crystal	space group	case	theory	remark	result	expt.
KFeI4	P-4	-	PBEsol+U	-	net magnetization 0.0 Bohr magnetons per atom	-
SrSF	C2/m	-	HSE06	-	computed minimum direct band gap 3.883 eV	-
silver aluminium sulfide	R-3m	-	HSE06+BSE	-	refractive index at λ = 589 nm from the Bethe–Salpeter equation 2.920	AgAlS2 (chalcopyrite, I-42d): refractive index = 2.3
Mn2Co3Ga	Cmmm	-	PET-OMat-S (machine-learned potential)	-	heat of formation -0.2 eV atom⁻¹	-
Ga5As3Sb2	R3m	-	GGA-PBEsol	-	cell volume per atom 25 Å³/atom	-
HfZr2TiO8	Pm	under biaxial strain of +2% in the (001) plane	r²SCAN	-	energy relative to the unstrained structure 4.894 meV per atom; mean biaxial stress (tension positive) 1.974 GPa	-
SnPb3STeSe2	Pmm2	-	LDA	doubtful: it includes the strain energy of another functional's geometry	formation energy referenced to the Pmm2 phases of SnPb3STe3 and SnPb3SSe3 12.52 meV per atom	-
SrGeAs2O8	C2/m	on the lattice of BaGeAs2O8	mTASK	-	computed minimum direct band gap 5.064 eV	-
MgCd2HgTe4	P3m1	-	r²SCAN	doubtful: two programs disagree under PBEsol	lattice contribution to the c-axis thermal conductivity at room temperature 1.536 W/m·K	-
SrZnPt2Sn	I-4m2	-	optB88-vdW	-	density of states within about 0.2 eV of the Fermi energy 0.453 states/eV per atom	-
LaNiBN	P4/nmm	-	PBEsol+DMFT	-	maximum long-time d-shell magnetic moment in the paramagnetic phase 0.065 μ_B; max. d-shell μ_inst 1.032 μ_B; quasi-particle mass in units of the bare band mass 1.116	-
TaNbW2Mo8	P-1	under biaxial strain of +2.4% in the (100) plane	BEEF-vdW	doubtful	energy relative to the unstrained structure 22.19 meV per atom	-
TiPt2Ag	I4/mmm	-	LDA (VWN)	-	density of states within about 0.2 eV of the Fermi energy 0.449 states/eV per atom; average electron speed at the Fermi level 4.708 10⁵ m/s	-
SnTiO3	P21/m	-	HSE06	-	computed minimum direct band gap 3.240 eV	-
FeCo3Ni2	P2/m	-	PET-OMat-S (machine-learned potential)	-	lowest optical phonon frequency at Γ (imaginary shown as negative) 113.5 1/cm	-
InGaS2Te	Cc	-	r²SCAN	-	relative permittivity εr (electronic contribution, averaged over directions) 5.639; n∞ (orientational average) 2.375	-
NbRuCo2	P4/mmm	+4.5% shear strain between [001] and [110]	PET-MAD-S 1.6 (machine-learned potential)	-	lowest optical phonon frequency at Γ (imaginary shown as negative) 143.1 1/cm	-
In6NP2As3	P3m1	under biaxial strain of +1% in the (0001) plane	r²SCAN	-	cell volume per atom 26 Å³/atom	-
Ga2Al3P2Sb3	R3m	at 1.5 GPa	AM05	-	cell volume per atom 25 Å³/atom	-
gallium monoxide	Immm	under biaxial strain of +1.5% in the (001) plane	HSE06	-	computed band gap Eg 2.9 eV	-
NiB	Pnma	-	r²SCAN	-	cell volume per atom 8 Å³/atom	NiB (Cmcm): volume = 8.02 Å³/atom (diffraction)
Ni2AuAl	P4/mmm	same cell size and shape as Ni2AuGa	rSCAN	-	net magnetization 0.0 Bohr magnetons per atom	-
HfPt	P4/nmm	-	LDA	-	computed band gap Eg 0.0 eV	-
TiVB4	P6/mmm	1/1 superlattice	OFR2	-	density of states within about 0.4 eV of the Fermi energy 0.320 states/eV per atom; ħω_p (directional average) 5.526 eV; free-carrier plasma energy in the ab plane 5.662 eV; intraband plasma frequency ωp (E ∥ c) 5.243 eV; direction-averaged ρλ 8.957 10⁻¹⁶ Ω m²; bulk resistivity × MFP, basal plane 8.375 10⁻¹⁶ Ω m²	-
Cs2CrF5	P4/mmm	-	HISS	-	computed band gap Eg 6.5 eV	-
VTaSi	P4/nmm	-	optB88-vdW	-	heat of formation -0.1 eV atom⁻¹	-
CaScTiPt2	I-4m2	-	r²SCAN+SOC	-	density of states within about 0.2 eV of the Fermi energy 0.807 states/eV per atom	-
KSrAs	F-43m	-	LDA	-	lowest optical phonon frequency at Γ (imaginary shown as negative) 123.4 1/cm	-
MgCdSTe	Pmm2	-	r²SCAN	-	longest Te–neighbour distance in the first coordination sphere 2.791 Å	-
BiSbSe3	Pmn21	-	r²SCAN+D3(BJ)	-	computed minimum direct band gap 1.137 eV	-
boron phosphide	P63/mmc	at 2 GPa	GGA-PBEsol	-	density of states within about 0.2 eV of the Fermi energy 0.267 states/eV per atom; average electron speed at the Fermi level 10.60 10⁵ m/s	-
LuZnPO	R-3m	under uniaxial strain of -2.4% in the [1-100] direction, other dimensions fixed	MACE-MPA-0 (machine-learned potential)	-	energy relative to the unstrained structure 5.719 meV per atom; uniaxial stress (tension positive) -4.894 GPa	-